Calculated properties

Within DFT (PBE), orthorhombic Rb₂Pt₃S₄ (space group Fmmm, orthorhombic) is found to have a density of 6.13 g/cm³, an energy above competing phases of -12 meV/atom and a cohesive energy of 4.11 eV/atom.
Within r²SCAN+rVV10, triclinic CuBP₂Se₆ (space group P1, triclinic) is found to have a formation energy of -0.1 eV per atom.
Within DFT (PBE), hexagonal Mn₃Co₃SiAs₂ (space group P6̄2m, hexagonal) is found to have a largest atomic moment of 2.98 μB, a magnetisation of 1.09 T, a size of the spin polarisation at Fermi level of 73 % and a lead of parallel spins over the best other order of 26 meV per magnetic atom.
Within r²SCAN+U, monoclinic MnGaO₃ (space group Cc, monoclinic) is found to have a formation energy of -2.0 eV per atom.
Experimentally, RbI (Fm-3m) has a formation enthalpy of -330 kJ/mol (298 K, thermochemical table). hexagonal RbI (space group P6₃/mmc, hexagonal) was studied in DFT (r2SCAN), where its formation energy equals -1.7 eV per atom.
In experiments on Na2CaSiO4 (isometric, P213), the density is 2.79 g/cm³. Within DFT (r2SCAN), Na2CaSiO4 (space group P21/m) is found to have a density of 2.98 g/cm³ and a cohesive energy of 5.26 eV/atom.
Within DFT (PBE), monoclinic AgS₄ (space group C2, monoclinic) is found to have a formation energy of 0.0 eV per atom.
Within r²SCAN+U, rhombohedral La₂NiAlO₆ (space group R32, rhombohedral) is found to have a formation energy of -3.1 eV per atom.